DFT results

crystal & space group & system & functional & mean atomic volume [Å^3/atom] & experiment \\
\hline
HfTi3O8 & C2/m & -1.5% uniaxial strain along [010] & GFN1-xTB (tight binding) & 9.6 & - \\
TiMoN$_{2}$ & P-6m2 & - & PET-OMat-S (machine-learned potential) & 9.9 & - \\
sellaite (MgF$_{2}$) & - & -3% uniaxial strain along [100] & GGA-PBEsol & 10.8 & unstrained MgF2 (P42/mnm): volume 10.73 Å³/atom (diffraction) \\
rock-salt ScBi & Fm-3m & - & PET-OMAD-S (machine-learned potential) & 26.1 & - \\
tetragonal BaTiO$_{3}$ & - & - & CHGNet 0.3.0+D3(BJ) (machine-learned potential) & 13.1 & volume 12.81 Å³/atom (298 K, diffraction) \\
CsCl-type TiCo & - & -1.5% uniaxial strain along [111] & PET-OMat-S (machine-learned potential) & 13.2 & - \\
Co$_{2}$TlS$_{2}$ & I4/mmm & - & rev-vdW-DF2 & 17.5 & volume 18.13 Å³/atom (diffraction) \\
Ga4Sb3As & Cm & +2% biaxial strain in the (001) plane & BLYP+D3 & 29.9 & - \\
Ba3Al2Si2 & Immm & -0.5% biaxial strain in the (001) plane & r²SCAN & 31.3 & unstrained Ba3Al2Si2 (Immm): volume 29.86 Å³/atom (diffraction) \\
TaSTe & P-6m2 & - & PBE+D3(BJ) & 21.5 & - \\
RuCu$_{4}$Al$_{10}$ & R-3m & +1.6% biaxial strain in the (0001) plane & MACE-MPA-0 (machine-learned potential) & 16.7 & - \\
MnFe$_{3}$Co$_{2}$Ni$_{2}$ & Fmmm & +1% biaxial strain in the (001) plane & PET-OMat-S (machine-learned potential) & 11.8 & - \\
HfCl$_{4}$ & P2/c & - & rVV10 & 26.7 & volume 27.35 Å³/atom (diffraction) \\
Pt$_{2}$MnGa & Fm-3m & - & CHGNet 0.3.0 (machine-learned potential) & 15.1 & - \\
LiAgSe & P4/nmm & +2% biaxial strain in the (001) plane & GGA-PBEsol & 17.6 & - \\
Au2PbPSb & Amm2 & +3% biaxial strain in the (001) plane & GGA-PBE & 27.7 & - \\
Mn2Ir3Pt3B2 & P4mm & - & GGA-PBE & 14.3 & - \\
SiGe & I-4m2 & - & GGA-PBE & 17.2 & - \\
ZrVSiGe & Pmm2 & -2.4% biaxial strain in the (001) plane & GGA-PBEsol & 15.8 & - \\
K4Cd2CS2 & P4/mmm & at 1.5 GPa & GGA-PBEsol & 23.8 & - \\
HfTiN & Cmmm & -2% biaxial strain in the (100) plane & PET-MAD-S 1.6 (machine-learned potential) & 13.4 & - \\
Cu & Fm-3m & at 3 GPa & LAK & 11.9 & Cu (Fm-3m) at ambient pressure: volume 11.79 Å³/atom (293 K, diffraction) \\
HfSi & Cmmm & started as Cmmm & PET-MAD-S 1.6 (machine-learned potential) & 17.5 & HfSi (Pnma): volume 16.97 Å³/atom (diffraction) \\
Pb$_{2}$ZrHfO$_{6}$ & Pmm2 & +1.6% uniaxial strain along [001] & GGA-PBE & 14.8 & - \\